{"compound": "AlFeOsTi", "space_group": "F4̄3m, no. 216", "system": "+1.2% biaxial strain in the (001) plane", "method": "LDA", "volume per atom [Å³/atom]": 12.9}
{"compound": "Si7C5Ge2", "space_group": "R3m", "system": "at 4 GPa", "method": "GFN1-xTB (tight binding)", "volume per atom [Å³/atom]": 14.0}
{"compound": "C₁₁H₆ClO₃P", "space_group": "P1̄, no. 2", "system": "at 3 GPa", "method": "rVV10", "volume per atom [Å³/atom]": 9.7, "measured": "C11H6ClO3P (P-1) at ambient pressure: volume 11.48 Å³/atom (143 K, diffraction)"}
{"compound": "TiCoPtAl", "space_group": "F-43m", "system": "-1.2% uniaxial strain along [001]", "method": "EAM (force field)", "volume per atom [Å³/atom]": 14.9}
{"compound": "Mg3IrO6", "space_group": "R-3", "method": "PET-OMat-S (machine-learned potential)", "volume per atom [Å³/atom]": 11.2}
{"compound": "SnCo₄Hf₈Sb₃", "space_group": "Cm, no. 8", "method": "r²SCAN", "volume per atom [Å³/atom]": 19.3}
{"compound": "IrO₃", "space_group": "R3̄c, no. 167", "system": "+2% biaxial strain in the (11-20) plane", "method": "r²SCAN", "volume per atom [Å³/atom]": 11.1}
{"compound": "W₅Ti₄", "space_group": "I4/mmm, no. 139", "method": "rev-vdW-DF2", "volume per atom [Å³/atom]": 16.1}